DFT results

Task: estimate the hybrid DFT (HSE06) result for CaY2Cu [P4/mmm].
Answer: mean density of states in a window of roughly ±0.2 eV centred on E_F 0.624 states/eV per atom and mean carrier speed at the Fermi energy 3.787 10⁵ m/s

Task: estimate the DFT-PBEsol result for a neutral Ga vacancy (site 1 of 3) in Mg2NiGa8 [P4/mmm] (33-atom cell).
Answer: mean density of states in a window of roughly ±0.4 eV centred on E_F 0.352 states/eV per atom

Q: What does DFT (r2SCAN) give for a (1 0 0)-oriented TiNb2Si2 surface [P4/mbm] (10.0 Å thick)?
A: The γ_surf is 2.9 J/m².

Task: estimate the WC result for a (1 0 0)-oriented LaPtGe3 surface [I4mm] (9.0 Å thick) (remark: doubtful).
Answer: mean density of states in a window of roughly ±0.2 eV centred on E_F 0.295 states/eV per atom

Task: estimate the SCAN+rVV10 result for RbKNaReO4 [I-4].
Answer: cell volume per atom 17 Å3/atom

In experiments on Pb3O4 (P42/mbc), the formation enthalpy is -176 kcal/mol, or -1.09 eV/atom (298 K).
Q: What does WC give for tetragonal lead tetroxide (remark: doubtful: it includes the strain energy of another functional's geometry)?
A: The formation enthalpy is -1.0 eV/atom.

Q: What does MACE-MPA-0 (machine-learned potential) give for a neutral Ti-on-Ni antisite defect in TiNiGe [P4/nmm] (24-site supercell, all Δμ = 0 relative to the elemental phases)?
A: The defect formation energy is 0.4 eV.

Q: What does DFT (r2SCAN) give for ordered In0.6Al0.4As0.6Sb0.4 [Imm2]?
A: The hole effective mass (harmonic mean over directions) is 0.123 m0.

Q: What does LAK give for Sr6AsP2At3 [C2/m]?
A: The cell volume per atom is 37 Å3/atom.

Task: estimate the DFT (LDA) result for the (001) surface of Sc3SeS2 [Immm] (22.2 Å film).
Answer: WF 3.3 eV

Q: What does DFT-PBEsol give for BaSrPtO3 [C2/m]?
A: The bulk modulus B is 107 GPa.

Q: What does DFT (LDA) give for L12 NbRu3?
A: The mean density of states in a window of roughly ±0.2 eV centred on E_F is 1.095 states/eV per atom and the mean carrier speed at the Fermi energy is 4.883 10⁵ m/s.

Task: estimate the MACE-MPA-0 (machine-learned potential) result for the (110) surface of LaYCrN4 [P21/m] (7.6 Å film).
Answer: γ_surf 1.2 J/m²

Q: What does rMS-RPBEl give for Pt4AuSn [P21/m]?
A: The mean density of states in a window of roughly ±0.4 eV centred on E_F is 0.567 states/eV per atom.

Q: What does r2SCAN+rVV10 give for a neutral Pb monovacancy (next to 1 S, 2 Se and 2 Te) in Pb6S4SeTe [Cm] (36-site supercell, all Δμ = 0 relative to the elemental phases)?
A: The defect formation energy is 2.2 eV.

Q: What does MS1 give for a (11-20)-oriented CsLuTe2 surface [P63/mmc] (11.0 Å thick)?
A: The ionization potential (IP) is 4.0 eV.

Q: What does DFT-PBEsol give for Hf2TaIr [P4/mmm]?
A: The mean density of states in a window of roughly ±0.4 eV centred on E_F is 0.841 states/eV per atom.

Task: estimate the DFT (r2SCAN) result for TiMoAlC [P63mc].
Answer: mean density of states in a window of roughly ±0.4 eV centred on E_F 0.415 states/eV per atom

Q: What does DFT-PBEsol give for the (101) surface of alpha-CuAlBr4 [P-42c] (15.0 Å film)?
A: The ionization potential (IP) is 5.6 eV.

Q: What does DFT-PBEsol give for a neutral Ru-on-Zn antisite in RuPdZnGa [F-43m] (32-atom cell, from the pure elements)?
A: The defect formation energy is 2.0 eV.

Task: estimate the hybrid DFT (HSE06) result for PdPtNi3 [Pm] (remark: doubtful: it includes the strain energy of another functional's geometry).
Answer: mixing enthalpy with respect to Pm Pt2Ni3 and Pm Pd2Ni3 3.553 meV/atom

Q: What does hybrid DFT (HSE06) give for Rb2AsSnH [P21/m]?
A: The crystal density is 3.787 g/cm3, the mean nearest-neighbor separation is 2.420 angstrom, the lattice constant a is 7.020 angstrom, the unit cell dimension b is 4.180 angstrom, the c is 11.18 angstrom and the angle between the a and c axes of the conventional cell is 102.2 °.

Task: estimate the DFT-PBEsol result for InAl2P2As [I-4m2] (remark: without LO-TO splitting).
Answer: highest optical phonon frequency at Γ 419 cm-1

Q: What does AM05 give for a (0 1 0)-oriented Ni3Si4 surface [C2/m] (3.6 Å thick) (remark: doubtful: it includes the strain energy of another functional's geometry)?
A: The γ_surf is 1.8 J/m².

Q: What does hybrid DFT (HSE06) give for the neutral Cu interstitial in BaInVF6 [P3m1] (27-site supercell, all Δμ = 0 relative to the elemental phases) (remark: doubtful: it includes the strain energy of another functional's geometry)?
A: The defect formation energy is 2.9 eV.

Q: What does DFT (r2SCAN) give for HgZn5S3Se3 [Pm]?
A: The lattice constant a is 6.896 angstrom, the unit cell dimension b is 3.962 angstrom and the c is 9.704 angstrom.

Q: What does DFT (r2SCAN) give for Ti5Sn [Cmmm]?
A: The cell volume per atom is 18 Å3/atom.

Q: What does vdW-DF3-opt2 give for a (100) slab of Na4InBr5 (≈14-Å-thick layer, film plane {310} in the underlying cubic frame)?
A: The EA is 2.3 eV.

Q: What does DFT (r2SCAN) give for a (1 0 0)-oriented RhCu3 surface [I4/mmm] (5.5 Å thick)?
A: The mean nearest-neighbor separation is 2.529 angstrom, the height difference between the highest and lowest nuclei in the film is 3.736 angstrom and the shortest interatomic contact is 2.509 angstrom.

Task: estimate the r2SCAN+rVV10 result for a neutral Al-on-As antisite defect (site 4 of 4) in ordered Ga0.6Al0.4P0.2As0.8 [P1] (30-site supercell, all Δμ = 0 relative to the elemental phases) (remark: doubtful: it includes the strain energy of another functional's geometry).
Answer: defect formation energy 3.0 eV

Experimentally, Mo0.6W0.4S2 (alloy, P63/mmc) has an optical gap of 1.83 eV (film, 5.2 nm, A exciton peak in optical transmission).
Task: estimate the r2SCAN+rVV10 result for a sheet of W2Mo3S10 [Cm] (2 layers).
Answer: calculated bandgap energy 1.3 eV

Q: What does r2SCAN+SOC give for ZrIr2In [I4/mmm]?
A: The mean density of states in a window of roughly ±0.4 eV centred on E_F is 0.253 states/eV per atom.